DFT results

formula & space group & case & theory & remark & result & expt. \\
\hline
CaFeSi2O6 & C2/c & - & PBE0 & - & formation enthalpy -2.8 eV per atom & formation enthalpy -2.947 eV/atom (hedenbergite, 298 K) \\
Li(H₂SeO₃)(HSeO₃) & Pc, no. 7 & - & r²SCAN+rVV10 & - & formation enthalpy -1.1 eV per atom & formation enthalpy -1371.7 kJ/mol, or -1.1847 eV/atom (single crystal, 298.15 K, solution calorimetry) \\
AlOCl & Pmmn, no. 59 & - & revPBE & it relaxed far from the starting structure & formation enthalpy -2.2 eV per atom & formation enthalpy -794.8 kJ/mol (powder, 298 K, solution calorimetry) \\
PbSiO₃ & P2/c, no. 13 & - & LAK & - & formation enthalpy -2.4 eV per atom & formation enthalpy -273.83 kcal/mol, or -2.3749 eV/atom (alamosite) \\
AsSeI & P2₁/c, no. 14 & - & PBE0 & it relaxed far from the starting structure & a 9.862 angstrom; unit-cell parameter b 4.385 angstrom; lattice constant c 14.210 angstrom; lattice parameter β 135.49 ° & - \\
CdI2-type TiCl2 & P-3m1 & - & RPBE & - & formation enthalpy -1.4 eV per atom & formation enthalpy -513.8 kJ/mol (298 K) \\
TbN & Fm-3m & - & B3LYP & - & a 4.969 angstrom & a = 4.933 Å (NaCl type) \\
Co₃S₄ & Fd3̄m, no. 227 & - & GGA-PBE & - & formation enthalpy -0.5 eV per atom & formation enthalpy -359 kJ/mol (cubic, 298 K) \\
orthorhombic perovskite NdScO₃ & - & geometry: r2SCAN & TASK & 4f levels left out & calculated bandgap energy 5.6 eV & NdScO3 (Pnma): band gap 5.52 eV (film, ellipsometry) \\
Cs₂HgSe₂ & Pbam, no. 55 & geometry: r2SCAN-rVV10 & DD-r²SCANH with spin-orbit coupling & - & calculated direct band gap 3.76 eV & band gap 2.9 eV (powder, diffuse reflectance) \\
Al & - & - & PBE+D3 & - & shear modulus (isotropic average) 38.1 GPa; isotropic Young's modulus 99.9 GPa; effective isotropic Poisson ratio 0.311; elastic stiffness c11 132 GPa; elastic stiffness c12 66.6 GPa; elastic stiffness c13 66.6 GPa & shear modulus 26.1 GPa (293 K), Young's modulus 72 GPa (fcc, 293 K), Poisson's ratio 0.33 (cast), C11 108 GPa (fcc), C12 62.6 GPa (single crystal, 293 K, ultrasonic) \\
NaOsO₃ & Pnma, no. 62 & - & BLYP & in its own antiferromagnetic order & magnetic moment per atom 0.0 Bohr magnetons per atom & - \\
rock salt YN & - & - & revTPSS & - & formation enthalpy -1.8 eV per atom & formation enthalpy -71 kcal/mol, or -1.54 eV/atom (298 K) \\
LaAu2Ge2 & I4/mmm & - & PBE+D3 & - & formation enthalpy -0.6 eV per atom & - \\
CsBiGeS₄ & P2₁/c, no. 14 & - & r²SCANh & - & calculated bandgap energy 2.9 eV & CsBiGeS4 (monoclinic): band gap 2.28 eV \\
orthorhombic LaRhO₃ & - & - & HSE06+D3 & - & a 5.653 angstrom; unit-cell parameter b 7.813 angstrom; lattice constant c 5.456 angstrom & a = 3.94 Å (perovskite, only a listed, on the paper's own axes) \\
corundum-type Mg₄Ta₂O₉ & - & - & r²SCAN & the highest polar mode's & νTO(Γ) 766 cm⁻¹ & - \\
C15 ZrV₂ & - & - & optB86b-vdW & - & magnetic moment per atom 0.0 Bohr magnetons per atom & - \\
beta-NbPt₃ & - & - & r²SCAN & - & atomic volume 16 Å³/atom & volume 15.35 Å³/atom (diffraction) \\
tetragonal BaMoO₄ & - & - & PBE+U & of the electrons alone, at long wavelengths & refraction index 1.87; Δn 0.0102 & - \\
antifluorite Rb₂O & Fm3̄m, no. 225 & - & GGA-PBE & - & calculated direct band gap 1.91 eV & - \\
Pd(IO₃)₂ & Pbca, no. 61 & geometry: r2SCAN-rVV10 & G0W0@PBE & - & calculated direct band gap 2.55 eV & - \\
delta-MoN & P6₃mc, no. 186 & - & GGA-PBEsol & - & spin magnetic moment of Mo 0.00 Bohr magnetons & - \\
MnPSe₃ & R3̄, no. 148 & - & optB88-vdW & - & a 6.393 angstrom; lattice constant c 19.960 angstrom & a = 6.38 Å \\